Computed values

hybrid DFT (HSE06) predicts that Ag1 Cu1 O4 Sc2 (space group C2/m) has a calculated E_g of 3.64 eV.
DFT-PBEsol gives a freestanding sheet of lead diiodide a calculated E_g of 2.44 eV.
hybrid DFT (HSE06) predicts that Ge1 In1 Te3 (space group P-31m) (+1% biaxial strain in the (0001) plane) has a calculated E_g of 0.82 eV.
HSE12 predicts that Ga6 S3 Se2 Te1 (space group P3m1) (+1.5% uniaxial strain along [1-100]) has a calculated E_g of 1.04 eV.
hybrid DFT (HSE06) gives F6 Na2 Te1 (space group P-31m) (P-31m order with 33% unlike pairs) a calculated E_g of 3.47 eV.
hybrid DFT (HSE06) gives Ge1 Ir4 Si3 Zr4 (space group Pm) (-4.5% uniaxial strain along [100]) a calculated E_g of 0.00 eV.
In the lab, ZnSiP2 (chalcopyrite, I-42d) shows a band gap of 2.1 eV (earlier experiments on single crystals). GW (G₀W₀@r2SCAN) gives chalcopyrite zinc silicon phosphide (space group I-42d) (-2.4% biaxial strain in the (110) plane, other dimensions held) a calculated E_g of 1.81 eV.
When PtNiSi (P-62m) is measured, the band gap is 0 eV (metallic, no gap). DFT (r2SCAN) gives PtNiSi (space group P4/nmm) a calculated E_g of 0.00 eV.
hybrid DFT (HSE06) gives PbSrAsBr (space group R3m) a calculated E_g of 1.74 eV.
hybrid DFT (HSE06) predicts that YAgSe2 (space group C2/m) (on the lattice of YAgS2) has a calculated E_g of 2.18 eV.
hybrid DFT (HSE06) gives F2 O6 Pt1 Se2 (space group P-3) (on the lattice of PtS2O6F2) a calculated E_g of 0.00 eV.
HISS gives Lu2 Ni2 Zn1 (space group Immm) (-3% uniaxial strain along [100]) a calculated E_g of 0.00 eV.
LAK predicts that Cr1 Pd3 (space group I4/mmm) has a calculated E_g of 0.00 eV.
SOGGA predicts that Al2 Bi1 Sb1 (space group R-3m) has a calculated E_g of 0.00 eV.
WC predicts that Hf1 Pt3 Zn2 (space group P4/mmm) has a calculated E_g of 0.00 eV.
hybrid DFT (HSE06) predicts that Hg1 Se1 Sn1 (space group P21/m) (on the lattice of HgGeSe) has a calculated E_g of 0.00 eV.
r2SCAN+rVV10 gives Ag2 Ni5 (space group I4/mmm) a calculated E_g of 0.00 eV.
hybrid DFT (HSE06) gives Ba1 Cd2 Pd1 (space group Cmcm) a calculated E_g of 0.00 eV.
hybrid DFT (HSE06) predicts that monoclinic indium niobate (+1.5% uniaxial strain along [010], other dimensions held) has a calculated E_g of 4.74 eV.
hybrid DFT (HSE06) gives Ag2 Cs2 Se4 Zr1 (space group C222) (C222 order with 100% unlike pairs) a calculated E_g of 2.71 eV.
DFT (r2SCAN) predicts that In2 Ir1 (space group Fddd) (-1.5% uniaxial strain along [100]) has a calculated E_g of 0.00 eV.
optB88-vdW predicts that Mo2 Te6 W1 (space group C2/m) (+2.4% biaxial strain in the (001) plane, other dimensions held) has a calculated E_g of 0.00 eV.
SCAN+rVV10 predicts that Al3 N2 P1 (space group Cmc21) (on the lattice of Ga3N2P) has a calculated E_g of 3.16 eV.
DFT (r2SCAN) predicts that ordered ZnS0.25Se0.75 (space group Amm2) (-0.5% uniaxial strain along [010]) has a calculated E_g of 1.96 eV.